Simulation summary

formula, symmetry, system, theory, remark, result, observed
half-Heusler HfNiSn, F-43m, -3% uniaxial strain along [111], PBE, -, lattice constant a 6.088 Å; density 10.49 g/cm³; mean distance to the nearest neighbour 2.581 Å; shortest distance from Ni to its first shell of neighbours 2.577 Å; longest distance from Ni to its first shell of neighbours 2.656 Å; mean transverse strain 0.813 %, "unstrained HfNiSn (AgAsMg type, F-43m): density = 10.5 g/cm³ (powder, X-ray density); unstrained HfNiSn (half-Heusler, F-43m): a = 6.08 Å (synchrotron powder XRD)"
YScAl2O6, P-3m1, on the lattice of YLuAl2O6, r2SCAN, -, lowest optical phonon at the zone centre (negative if imaginary) 124.0 cm⁻¹, -
CuPt-ordered In2PAs, R3m, -, GFN1-xTB (tight binding), -, lowest optical phonon at the zone centre (negative if imaginary) 28.82 cm⁻¹, -
CaCu5-type LaCo5, -, +2% biaxial strain in the (0001) plane, vdW-DF2, -, density of states within about 0.2 eV of the Fermi level 1.679 states/eV per atom; spin polarisation near the Fermi level -81.38 %; largest spin moment on one atom 1.487 μB, "unstrained LaCo5 (P6/mmm): ordered moment = 1.6 μB (for Co, 293 K, time-of-flight neutron powder diffraction)"
GaSe, -, "sheet, on the lattice of GaTe", PBEsol, -, electron effective mass 0.19 electron masses, -
Pb2ZrTiO6, P4/mmm, -, LDA+U, -, electron effective mass 0.27 electron masses, -
MnFe2Ni2, P4/mmm, -, PBE, doubtful, formation energy 0.0 eV per atom, -
3R-MoSSe, R3m, "-3% biaxial strain in the (0001) plane, other dimensions held", PBE+D3(BJ), -, mean distance to the nearest neighbour 2.423 Å; shortest distance from Mo to its first shell of neighbours 2.381 Å; longest distance from Mo to its first shell of neighbours 2.507 Å, -
Zr4Al2CN, P-3m1, -, LDA, -, volume 16 Å³ per atom, -
nitratine (NaNO3), R-3c, +2.4% biaxial strain in the (0001) plane, PBEsol, -, lattice constant a 5.236 Å; lattice constant c 16.01 Å; density 2.228 g/cm³; mean distance to the nearest neighbour 1.496 Å; shortest distance from O to its first shell of neighbours 1.262 Å; longest distance from O to its first shell of neighbours 1.262 Å, "unstrained NaNO3 (calcite type, R-3c): a = 5.07, c = 16.82 Å (298 K); unstrained NaNO3 (soda-niter, R-3c): density = 2.25 g/cm³"
InAs, Pa-3, -, PET-OMAD-S (machine-learned potential), -, volume 26 Å³ per atom, InAs (F-43m): volume = 27.79 Å³/atom (diffraction)
cubic SrTiO3, Pm-3m, +1% biaxial strain in the (001) plane, PBEsol, without LO-TO splitting, highest zone-center phonon 534 cm⁻¹, "unstrained SrTiO3 (cubic perovskite, Pm-3m): highest zone-centre phonon = 544 cm⁻¹ (single crystal, 300 K, infrared ellipsometry)"